Hg2BeTe3 (Cmc21), Al on Be's site, in the growth that favours it most; r2SCAN+rVV10 with HSE06 band edges; formation energy with Fermi level at valence band top (charge +1): -0.40 eV; formation energy with Fermi level at valence band top (charge 0): 0.82 eV; formation energy with Fermi level at valence band top (charge -1): 2.43 eV
Ba$_{3}$Sr$_{4}$O$_{7}$ (#71), neutral Sr vacancy, Wyckoff position 4i (0, 0, 0.43), Sr-rich limit; r2SCAN meta-GGA; formation energy: 6.5 eV
AlCr$_{3}$VS$_{8}$ (#160), (12-32) slab, CrS$_{2}$ (out of CrVS$_{4}$) termination above CrS$_{2}$ (out of Cr$_{2}$S$_{3}$) and Al, from the bulk band edges; HSE06 hybrid DFT; electron affinity: 5.0 eV
Y$_{6}$TeO$_{12}$ (#148), N-on-O substitution, 18f site at (0.04, 0.18, 0.89); r2SCAN with HSE06 band edges; emission width at 300 K (electron capture at charge 0): 0.63 eV
SrAgP (#194), (10-12) slab, AgP termination above 2 Sr; r2SCAN meta-GGA; outer atoms move out from slab middle (Ag): -0.10 Å; outer atoms move out from slab middle (P): -0.23 Å
4H-SiC (P63mc), F on C's site next to vanadium (V, which isn't a vacancy) on Si's site; HSE06 hybrid DFT; metastable transition level above valence band (+2/+1): 1.56 eV; metastable transition level below conduction band (+2/+1): 1.58 eV; metastable transition level above valence band (+1/0): 1.54 eV; metastable transition level below conduction band (+1/0): 1.60 eV
marcasite FeS$_{2}$, Br-on-S substitution; r2SCAN with HSE06 band edges; zero phonon line (hole capture at charge 0): 1.32 eV; relaxation energy (hole capture at charge 0): 0.19 eV; mean phonon energy (hole capture at charge 0): 38 meV; lower bound on the Huang Rhys factor (hole capture at charge 0): 5.1; classical barrier to nonradiative capture (hole capture at charge 0): 1.64 eV; emission peak if radiative (hole capture at charge 0): 1.13 eV
zinc-blende GaAs (F-43m), S on As's site next to interstitial H; r2SCAN meta-GGA; binding energy (positive if they attract) (S_As(+1) + H_i(+1) → S_As–H_i(+2)): -0.35 eV; binding energy (positive if they attract) (S_As(+1) + H_i(-1) → S_As–H_i(0)): 0.82 eV
orthorhombic ZnSb (Pbca), (100) surface, ending in Sb over Zn; r2SCAN meta-GGA; surface energy: 0.4 J/m²
Na2Ge3P3 (C2/m), interstitial H, in the growth that favours it most; r2SCAN with HSE06 band edges; formation energy with Fermi level in mid gap: 1.18 eV
YCo3O6 (C2/m), (131) surface, ending in 3 O over YCo3, from the bulk band edges; HSE06 hybrid DFT; electron affinity: 2.4 eV
InAlP (In content 63.1%) (#216), random solid solution; HSE06 hybrid DFT; theoretical band gap: 2.3 eV
Sc$_{3}$As$_{2}$Te (#194), (10-11) slab, Te (out of AsTe) termination above Sc (out of 3 Sc), Sc, As (out of AsTe), Sc, As, AsTe and 3 Sc; r2SCAN meta-GGA; work function: 3.8 eV
MgCdSn2As4 (I-4), Li on Cd's site, in the growth that favours it most; r2SCAN+rVV10 with HSE06 band edges; formation energy with Fermi level at valence band top (charge 0): 0.95 eV; formation energy with Fermi level at valence band top (charge -1): 0.97 eV
LaCuO$_{3}$ (#167); r2SCAN meta-GGA; volume: 11 Å³ per atom [lab value: volume 11.54 Å³/atom (diffraction)]
Bi3GaO6 (Cmc21), (130) surface, ending in O over Bi2O; r2SCAN meta-GGA; outer atoms move out from slab middle (O): 0.14 Å